First-principles data

formula & space group & system & measured & method & remark & result \\
\hline
monoclinic yttrium scandium niobium oxide Y2ScNbO7 & Cm & - & - & SevenNet-l3i5 (machine-learned potential) & - & ΔHf -3.24 eV per atom \\
tetragonal Cu2HgSiSe4 & I-4 & Ge substituting for Si, on 1 of 4 sublattice sites & - & LDA & doubtful: it includes the strain energy of another functional's geometry & substitutional energy 0.38 eV \\
rocksalt calcium telluride(001) slab & Fm-3m & 9.4 Å thick film & bulk CaTe (Fm-3m): optical gap 4.1 eV & PBEsol+D3(BJ) & - & calculated bandgap energy 1.65 eV \\
trigonal ordered In0.75Ga0.25Se0.75S0.25 & P3m1 & Si substituting for Ga, on 1 of 4 sublattice sites & - & PBE+D3(BJ) & doubtful & total spin magnetic moment of the cell 0.329 μB; max. atomic spin moment ms 0.029 μB \\
TiNbAlC & P-6m2 & Hg substituting for Al (next to 6 Al and 6 Ti), 1 in 8 & - & AM05 & - & density of electronic states g(E) within roughly 0.4 eV on either side of the Fermi level 0.350 states/eV per atom \\
trigonal TiSiC2 & P3m1 & As substituting for C (site 6 of 6), on 1 of 18 sublattice sites & - & PBEsol & - & substitutional energy 1.02 eV \\
BiSb3S3Te3 & Cm & - & - & HSE06@PBE & - & calculated bandgap energy 0.46 eV \\
La2S3 & Pnma & (010) surface, 8.2 Å film & - & PBEsol+D3 & - & IP 4.71 eV \\
trigonal Mg-Al compound MgAl2(0001) slab & P-3m1 & 21.5 Å thick film & - & PBEsol & - & ⟨dNN⟩ 2.901 Å; z_max − z_min of the slab's atomic positions 19.27 Å; shortest interatomic distance d_min 2.826 Å \\
orthorhombic Si2As2O & Cmc2_1 & - & - & HSE06@PBE & - & calculated bandgap energy 1.67 eV \\
fcc titanium(111) slab & - & 9.5 Å thick film & Ti (phase not stated): mean surface energy 1.7 J/m² (high temperature, printed temperature unit doubtful) & PBEsol & doubtful: it includes the strain energy of another functional's geometry & surface formation energy 1.99 J/m^2 \\
hexagonal titanium molybdenum sulfide TiMo3S8 & P-6m2 & neutral Mo monovacancy (site 2 of 2), 36 atoms per supercell & - & LDA & - & density of electronic states g(E) within roughly 0.4 eV on either side of the Fermi level 0.382 states/eV per atom \\